DFT results

* LiZnP [F-43m], on the r2SCAN structure: G0W0@HSE06 computed band gap 2.27 eV; vs observed: band gap = 2.12 eV (95 K)
* hcp Y [P63/mmc]: MS2 volume 33.3 Å³ per atom; vs observed: volume = 33.79 Å³/atom (diffraction)
* PbO-type iron telluride: r2SCANh computed band gap 1.16 eV
* molybdenum tribromide [Pmmn]: DFT (r2SCAN) volume 31.3 Å³ per atom; vs observed: volume = 28.53 Å³/atom (diffraction)
* ilmenite-type cobalt titanate: r2SCAN+D3 lattice constant a 5.039 Å, lattice constant c 13.774 Å; vs observed: a = 5.066, c = 13.918 Å (ilmenite type, 298 K, X-ray diffraction)
* TlAgSe2 [P-31m]: r2SCAN0 (remark: it relaxed far from the starting structure) magnetic moment 0.00 μB per atom
* chalcopyrite cadmium germanium arsenide: DFT (r2SCAN) formation energy -0.15 eV per atom; vs observed: formation enthalpy = -64.8 kJ/mol
* Rb4Ge(P2S6)2 [C2/c]: B3LYP computed least direct gap 3.63 eV
* RbY(TeO3)2 [Pnma]: DFT (r2SCAN) cohesive energy 4.68 eV per atom
* La3LuSe6 [Pnnm]: DFT-PBEsol volume 26.2 Å³ per atom; vs observed: volume = 26.68 Å³/atom (193 K, diffraction)
* Na2ZnGe2S6 [Cc], on the r2SCAN structure: G0W0@PBE computed least direct gap 3.90 eV; vs observed: band gap = 3.25 eV
* cubic spinel zinc gallate: r2SCANh highest phonon at Γ with LO-TO splitting 725 cm⁻¹
* phosphorus pentaselenide [P21/c]: vdW-DF2 lattice constant a 7.248 Å, lattice constant b 21.291 Å, lattice constant c 6.121 Å, cell angle β 114.02 degrees
* CeNiC2 [Amm2]: AM05 magnetic moment 0.00 μB per atom
* perovskite gadolinium manganite: vdW-DF2 formation energy -2.94 eV per atom
* α-magnesium bismuthide: hybrid DFT (HSE06) volume 27.8 Å³ per atom
* L12 trinickel aluminide: RPBE magnetic moment 0.19 μB per atom; vs observed: saturation moment per atom = 0.0563 μB (magnetization measurement)
* rocksalt lithium chloride [Fm-3m]: r2SCAN+D3 static dielectric constant 10.7; vs observed: static permittivity = 11.05 (static)
* B3 beryllium telluride: DFT (r2SCAN) lattice constant a 5.658 Å; vs observed: a = 5.626 Å (sphalerite, 298 K)
* cubic cadmium fluoride, on the r2SCAN structure: hybrid DFT (HSE06) (remark: on the structure from r²SCAN, of the electrons alone, at long wavelengths) refractive index 1.59, birefringence 0.000; vs observed: refractive index = 1.56 (C1 (fluorite), at 589 nm)
* hexagonal dinickel phosphide: r2SCAN-L formation energy -0.41 eV per atom; vs observed: formation enthalpy = -44 kcal/mol (298 K)
* Cs2CdGe3Se8 [P212121]: DFT (r2SCAN) volume 33.0 Å³ per atom; vs observed: volume = 31.10 Å³/atom (293 K, diffraction)
* Cd4P2I3 [Pbca]: r2SCAN+D3 volume 28.8 Å³ per atom; vs observed: volume = 28.83 Å³/atom (diffraction)
* palladium [Fm-3m]: optB88-vdW spin moment of Pd 0.19 μB